DFT results

## GeSiO4 (I41md), +2.25% uniaxial strain along [001], other dimensions held
GLLB-SC results
calculated band-gap energy: 4.8 eV

## CaF2 (P4/mmm)
vdW-DF results
calculated band-gap energy: 5.1 eV
experiment: CaF2 (Fm-3m): band gap = 12.6 eV

## Li2BiNbSe6 (P4/m, No. 83), at 1 GPa
PBEsol results
calculated band-gap energy: 0.0 eV

## HfZrTiSe6 (R3, No. 146)
PBE+D3(BJ) results
calculated band-gap energy: 0.0 eV

## ilmenite-type CaSnO3, at 12 GPa
HSE06@PBE results
calculated band-gap energy: 5.2 eV
experiment: CaSnO3 (R-3) at ambient pressure: band gap = 4.4 eV (powder, optical absorption)

## W2SO9 (Cmmm)
SCAN results
calculated band-gap energy: 0.0 eV

## Li6PBi (P-6m2, No. 187), +1.5% biaxial strain in the (0001) plane
PBE results
calculated band-gap energy: 0.3 eV

## PbAl2SnO6 (I-42m)
PBE0@PBE results
calculated band-gap energy: 2.1 eV

## TiRu3O8 (Immm, No. 71)
PBE+D2 results
calculated band-gap energy: 0.0 eV

## ordered Cd0.25Hg0.25Zn0.5S (P3m1, No. 156), +1% biaxial strain in the (10-10) plane
HSE06@PBE results
calculated band-gap energy: 1.7 eV

## NaTlZn2F6 (Pmm2, No. 25), at 7.5 GPa
GW (G0W0 from PBEsol) results
calculated band-gap energy: 6.6 eV

## Pb3SnO4 (Pm, No. 6), -1% biaxial strain in the (001) plane
rev-vdW-DF2 results
calculated band-gap energy: 1.7 eV

## HfO2 (P4_2/nmc, No. 137), -2% uniaxial strain along [001]
PBEsol results
calculated band-gap energy: 4.5 eV
experiment: HfO2 (phase not stated): band gap = 5.6 eV (approximate, gate dielectric)

## zinc-blende BP (F-43m)
GW (G0W0 from PBE) results
calculated band-gap energy: 1.9 eV
experiment: band gap = 2.0 eV (298 K)

## SnGe2O6 (C222, No. 21)
HSE06@PBE results
calculated band-gap energy: 4.6 eV

## HfZr2VN4 (Pmm2), spins alternating (100) planes
PBE results
calculated band-gap energy: 0.0 eV